Computed values

| Compound | Symmetry | Case | Theory | Longitudinal speed of sound in a polycrystal [km/s] | Transverse speed of sound in a polycrystal [km/s] | Elastic Debye temperature [K] | measured |
|---|---|---|---|---|---|---|---|
| CoNi₂Cu₃Al₆ | Pm | - | r²SCAN | 6.622 | 3.640 | 524.4 | - |
| Cr₂Pd₂AgAu₃ | Fmmm | - | GGA-PBEsol | 4.183 | 2.014 | 269.8 | - |
| EuPt | P6₃/mmc | - | GGA-PBEsol | 3.196 | 1.584 | 182.0 | - |
| FeIr₃ | I4/mmm | - | GGA-PBEsol | 5.283 | 3.097 | 430.5 | - |
| Mn₂Pd₃Ni₃ | Pmmm | - | GGA-PBEsol | 5.525 | 2.983 | 426.1 | - |
| face-centered cubic Pt | - | - | EAM (force field) | 3.939 | 1.320 | 181.1 | longitudinal speed of sound = 3.96 km/s (298 K), transverse speed of sound = 1730 m/s (293 K), Debye temperature = 240 K (fcc) |
| Ni₃Sn | Pm3̄m | fixed Ni₃Fe cell | SevenNet-l3i5 (machine-learned potential) | 6.742 | 3.004 | 452.8 | - |
| ScIrCoGe | F4̄3m | - | PET-OMat-S (machine-learned potential) | 4.685 | 2.144 | 294.2 | - |